{"formula": "3C-carborundum", "sg": "F-43m, no. 216", "case": "uniaxial strain ε = +2% along [001]", "xc": "PBE", "remark": "doubtful", "hole mass (harmonic mean over directions) [m_e]": 0.486, "experiment": "unstrained SiC (3C, F-43m): hole mass = 0.45 m_e"}
{"formula": "Mg₂GeO₄ (magnesium orthogermanate)", "sg": "Fd-3m, no. 227", "case": "under biaxial strain of +1.5% in the (001) plane", "xc": "AM05", "remark": "doubtful", "hole mass (harmonic mean over directions) [m_e]": 0.899}
{"formula": "rutile stannic oxide", "xc": "vdW-DF-cx", "remark": "doubtful: the gap is so narrow that the bands may be inverted", "hole mass (harmonic mean over directions) [m_e]": 1.483}
{"formula": "hexagonal cadmium(II) sulfide", "case": "under an applied pressure of 3 GPa", "xc": "r²SCAN", "hole mass (harmonic mean over directions) [m_e]": 0.385, "experiment": "CdS (P63mc) at ambient pressure: hole mass = 0.8 m_e (300 K)"}
{"formula": "rock-salt lead(II) selenide", "case": "uniaxially strained by +3.6% along [001], zero transverse strain", "xc": "PBEsol", "remark": "doubtful: the gap is so narrow that the bands may be inverted", "hole mass (harmonic mean over directions) [m_e]": 0.107, "experiment": "unstrained PbSe (Fm-3m): hole mass = 0.34 m_e (300 K)"}
{"formula": "defect chalcopyrite cadmium gallium sulfide", "sg": "I-4, no. 82", "xc": "TASK", "hole mass (harmonic mean over directions) [m_e]": 0.574, "experiment": "hole mass = 0.59 m_e (single crystal, 10 K, analysis of measured exciton spectra)"}
{"formula": "NaCl-type strontium sulphide", "xc": "LDA (VWN)", "hole mass (harmonic mean over directions) [m_e]": 0.488}
{"formula": "wurtzite ZnO", "sg": "P63mc", "case": "+1.2% biaxial strain in the (0001) plane", "xc": "WC", "hole mass (harmonic mean over directions) [m_e]": 0.399, "energy relative to the unstrained cell [meV/atom]": 2.001, "mean in-plane stress, positive in tension [GPa]": 2.038, "experiment": "unstrained ZnO (P63mc): hole mass = 0.59 m_e (overall value)"}